{"formula": "monoclinic BaSb3 (barium antimonide)", "sg": "P21/c", "case": "-3.6% biaxial strain in (001), no Poisson relaxation", "xc": "DFT-r2SCAN", "energy relative to the unstrained cell [meV/atom]": 19.99, "mean in-plane stress, positive in tension [GPa]": -2.567}
{"formula": "rhombohedral Mg2Hg2S3Se", "sg": "R-3m", "xc": "PET-OMat-S (machine-learned potential)", "elastic constant C11 [GPa]": 102.9, "elastic constant C12 [GPa]": 47.78, "elastic constant C13 [GPa]": 48.03, "elastic constant C33 [GPa]": 108.8, "elastic constant C44 [GPa]": -29.69}
{"formula": "hexagonal nitrogen", "sg": "P63/mmc", "xc": "r²SCAN+D3(BJ)", "remark": "doubtful: two programs disagree under rev-vdW-DF2", "volume [Å³ per atom]": 20.1}
{"formula": "rutile magnesium fluoride", "case": "biaxial ε∥ = -1%, (001) plane", "lab value": "unstrained MgF2 (P42/mnm): band gap = 12.4 eV (reflectance)", "xc": "HSE06@PBE", "calculated band gap [eV]": 9.52}
{"formula": "In2Ge2O7", "sg": "Fd-3m", "xc": "DFT-PBEsol", "electron effective mass [electron masses]": 0.19}
{"formula": "orthorhombic In3AlP3As", "sg": "Pmm2", "xc": "DFT-PBEsol", "formation energy [eV per atom]": -0.27}
{"formula": "tetragonal PaAsSe", "sg": "P4/nmm", "xc": "DFT-PBEsol", "remark": "doubtful", "spin polarisation near the Fermi level [%]": 24.78}
{"formula": "trigonal Nb2Pt2Se5Te3", "sg": "P3m1", "xc": "rev-vdW-DF2", "formation energy [eV per atom]": -0.48}
{"formula": "monoclinic PtWS4 (platinum tungsten sulfide)", "sg": "C2/m", "xc": "rev-vdW-DF2", "calculated band gap [eV]": 0.00}
{"formula": "tetragonal MnPtCu2 intermetallic", "sg": "I4/mmm", "case": "all spins aligned parallel", "xc": "r²SCAN-L", "volume [Å³ per atom]": 13.5}
{"formula": "Pb3SnS2Se2", "sg": "Pmm2", "case": "+1.5% uniaxial strain along [100]", "xc": "SOGGA", "energy relative to the unstrained cell [meV/atom]": 0.842, "uniaxial stress, positive in tension [GPa]": 0.691}
{"formula": "monoclinic iron(III) vanadate", "sg": "C2/m", "xc": "DFT-PBEsol", "remark": "not the ground state; doubtful; without LO-TO splitting", "highest zone-center phonon [cm⁻¹]": 879}